Calculated properties

formula, symmetry, system, method, remark, result, experiment
trigonal tungsten sulfide selenide (WSeS), "P-3m1, No. 164", -, r2SCAN+rVV10, -, axial thermal expansivity (1/a)(da/dT) at room temperature 6.1 ×10⁻⁶ K⁻¹; thermal expansion coefficient along the b axis at room temperature 6.1 ×10⁻⁶ K⁻¹; coefficient of thermal expansion (CTE) in the c direction at room temperature 9.5 ×10⁻⁶ K⁻¹, -
orthorhombic Ca4Mn2O7, "Cmce, No. 64", -, r2SCAN+U, -, average frequency weighted by the Ca partial VDOS 212 cm⁻¹; average frequency weighted by the Mn partial VDOS 305 cm⁻¹; average frequency weighted by the O partial VDOS 393 cm⁻¹, -
K5CuAs2, P63/mmc, -, r2SCAN+rVV10 and r2SCAN, -, "vibrational frequency with the highest IR intensity 116 cm⁻¹; integrated intensity of the strongest infrared absorption band 208 km/mol; infrared intensity sum 855 km/mol; ωLO,max 287 cm⁻¹", -
MgCd4Se5, R3m, -, r2SCAN+rVV10, -, nearest-neighbour bond length d(Mg–Se) 2.56 Å; nearest-neighbour bond length d(Cd–Se) 2.64 Å, -
monoclinic Ba3Mo2O8, "C2, No. 5", -, r2SCAN+U, -, percentage change in lattice constant a for a volume change of 1% 0.48; percent change in lattice parameter b per 1% change in volume 0.34; percent change in lattice parameter c per 1% change in volume 0.19, -
rhombohedral Zn3In2Se6, "R3, No. 146", temperature: 300 K, r2SCAN+rVV10, -, a-axis phonon thermal conductivity κph 4.3 W/mK; κL along b 4.3 W/mK; lattice thermal conductivity along the c axis 4.3 W/mK, -
A-lanthanum(III) oxide, -, -, r²SCAN, without LO-TO splitting, highest phonon wavenumber at q = 0 (without LO–TO splitting) 441 cm⁻¹, "highest zone-centre phonon 408 cm⁻¹ (single crystal, Raman spectroscopy)"
tetragonal Cu2FeInSe4, "I-42m, No. 121", temperature: 300 K, r²SCAN, -, median mean free path of heat-carrying phonons 220 nm; κ-weighted median phonon speed 2.1 km/s; κ-weighted median phonon relaxation time 90 ps, -